Simulation summary

Formula	Space group	System	Theory	Volume [Å³ per atom]	experimental value
Pt5RuGe2Si	Pm	-	MACE-MPA-0 (machine-learned potential)	15.2	-
Bi₃Al₂Ga	Imm2	-	SevenNet-l3i5+D3(BJ) (machine-learned potential)	32.4	-
rocksalt TiC	Fm3̄m	-2% uniaxial strain along [001]	GFN1-xTB (tight binding)	9.7	unstrained TiC (Fm-3m): volume 10.13 Å³/atom (diffraction)
Nb₂TaN₃	R32	-2% biaxial strain in the (0001) plane	PBEsol	10.3	-
Sn₃Ge₂	P4/mbm	-0.5% uniaxial strain along [110]	LDA	22.9	-
B2 CoSi	-	-	PBEsol	10.5	-
Sn₈S₇Se	P2/m	-	PBEsol	24.0	-
K₃As	P6₃/mmc	-	PET-OMAD-S+D3(BJ) (machine-learned potential)	33.5	volume 36.99 Å³/atom (diffraction)
Pb₂GeS₃	P3̄m1	+2.4% biaxial strain in the (0001) plane	SevenNet-l3i5 (machine-learned potential)	25.3	-
PtGe	P213	-	PET-OMat-S (machine-learned potential)	16.9	PtGe (Pnma): volume 16.08 Å³/atom (diffraction)
Na3As-type Na₃Sb	-	-	PBE+D3(BJ)	27.9	volume 29.48 Å³/atom (diffraction)
rutile GeO₂	-	at 15 GPa	PET-OMat-S (machine-learned potential)	9.2	GeO2 (P42/mnm) at ambient pressure: volume 9.21 Å³/atom (diffraction)
In₃Ag₅Cu₂	Pm	-3% biaxial strain in the (001) plane	MACE-MPA-0 (machine-learned potential)	18.9	-
GaInAs₂	R3̄m	-0.8% biaxial strain in the (0001) plane	PET-OMat-S (machine-learned potential)	21.5	-
NiCoFe₁₄	Cmmm	+2% biaxial strain in the (001) plane	SevenNet-0 (machine-learned potential)	11.9	-
Cd2SeTe	P3m1	-	PBEsol	30.8	-
B2NP	R3m	+1.6% biaxial strain in the (11-20) plane	GFN1-xTB (tight binding)	9.2	-
WTa₂CN₂	P3m1	-	SevenNet-l3i5 (machine-learned potential)	10.8	-
Ti₃HfO₈	C2/m	-	PET-OMat-S+D3(BJ) (machine-learned potential)	11.0	-
WVN₂	Imm2	-1% uniaxial strain along [100]	PET-MAD-S 1.6 (machine-learned potential)	9.3	-
VNbTa₂C₃	R3m	-	PBEsol	11.6	-
SnCdCu₂O₄	P3̄m1	+3.6% biaxial strain in the (0001) plane	PBEsol	15.1	-
Zn3P2	Pn-3m	-	r2SCAN	18.0	Zn3P2 (P42/nmc): volume 18.59 Å³/atom (diffraction)
ZnO	P4/mmm	-2.4% biaxial strain in the (001) plane	rVV10	13.7	unstrained ZnO (P63mc): volume 11.80 Å³/atom (diffraction)